DFT results

VASP (PBEsol, Makov-Payne) run on Al15Ga33N48:C at a strain of +2% finished: (+/−) depth = -0.469 eV, correlation energy U = 1.01 eV
Our DFT code (PBEsol) run on ZrO2: monoclinic ZrO2 with 1 C and 2 Y added, and 2 Zr removed, structure 16ee52 finished: energy from the start = -0.90 eV
r²SCAN+rVV10 run on YAgSe2 in P212121 finished: energy of formation = -1.4 eV per atom
DD-RSH-CAM with spin-orbit coupling run on rubidium germanium chloride in #11 finished: computed band gap = 6.1 eV [measured: optical gap = 3.9 eV (powder, UV-visible absorption edge)]
DFT (PBE) run on S-bridged dimer NC-Si-S-Si-F finished: strain and crowding energy = 0.72 eV per dimer
r²SCAN+rVV10 run on LiCoAs in #129 finished: energy of formation = -0.5 eV per atom
DFT (r2SCAN) run on Ac2Sn2O7 in #227 finished: density = 8.18 g/cm³, energy above competing phases = -105 meV/atom, cohesive energy = 5.80 eV/atom
r²SCAN+rVV10 run on PtSnO4 in P21/c finished: density = 9.19 g/cm³, energy above competing phases = 14 meV/atom, cohesive energy = 4.80 eV/atom